Within r2SCAN meta-GGA, Ni4O8Sr [R-3m] is found to have a volume of 13 Å³ per atom.
LiRuIn2 [Fm-3m] was studied in r²SCAN+SOC, where its volume equals 17 Å³ per atom. As measured, LiRuIn2 (Fm-3m) has a volume of 16.69 Å³/atom (diffraction).
Within HISS+SOC, Se3SnTeZn2 [Cm] is found to have a volume of 27 Å³ per atom.
Li6Cl2I3Br [P1] was studied in GGA-PBEsol, where its volume equals 26 Å³ per atom.
alpha-B (-1.2% equibiaxial strain in (0001)) was studied in r2SCAN meta-GGA, where its volume equals 7 Å³ per atom. In experiments on unstrained B (R-3m), the volume is 7.32 Å³/atom (diffraction).
Within r²SCAN+rVV10, AgHSe [Aem2] is found to have a volume of 20 Å³ per atom.
OPb2Se [I-42d] was studied in WC, where its volume equals 29 Å³ per atom.
Ga2S3SeZn [Cm] was studied in DFT-LDA, where its volume equals 20 Å³ per atom.
Within r²SCAN-L, SrTiN2 [I-42d] is found to have a volume of 16 Å³ per atom.
Within PET-OMat-S (machine-learned potential), HfNi2Si2 [I4/mmm] (+2% uniaxial strain along [001]) is found to have a volume of 14 Å³ per atom.
GaPPd4Zn [P4/mmm] was studied in PET-OMat-S (machine-learned potential), where its volume equals 15 Å³ per atom.
ordered NaBr0.75I0.25 [Pm-3m] was studied in vdW-DF-cx, where its volume equals 29 Å³ per atom.
Within GGA-PBEsol, Ga2NP [P4/mmm] is found to have a volume of 13 Å³ per atom.
Within N12-SX, Cd2MgS3 [P-3m1] is found to have a volume of 19 Å³ per atom.
Within PBEsol+D3(BJ), Li2PRb [R-3m] is found to have a volume of 22 Å³ per atom.
ordered K1.5Li0.5O [Pn-3m] was studied in GGA-PBEsol, where its volume equals 19 Å³ per atom.
BiCu3Se4 [I-42m] was studied in GGA-PBEsol, where its volume equals 23 Å³ per atom.
CaIr2O6 [P-31m] was studied in r2SCAN meta-GGA, where its volume equals 13 Å³ per atom.
Within r²SCAN+D3(BJ), AlBi2O6Sc [R3] (+0.75% equibiaxial strain in (0001)) is found to have a volume of 12 Å³ per atom.
epsilon-Ag3Sn [Pmmn] (-0.75% uniaxial strain along [010]) was studied in HISS, where its volume equals 19 Å³ per atom. Experimentally, unstrained Ag3Sn (Pmmn) has a volume of 18.49 Å³/atom (diffraction).
NiTi2 [I4/mcm] was studied in r²SCAN+SOC, where its volume equals 15 Å³ per atom. When NiTi2 (Fd-3m) is measured, the volume is 14.94 Å³/atom (diffraction).
AsPd5Sn [P4/mmm] was studied in PET-MAD-S 1.6 (machine-learned potential), where its volume equals 16 Å³ per atom.
Within HSE06 hybrid DFT, Au2InY3 [P4/mmm] (-2% equibiaxial strain in (100)) is found to have a volume of 24 Å³ per atom.
Within vdW-DF3-opt1, AlIn2Sb3 [Cm] is found to have a volume of 26 Å³ per atom.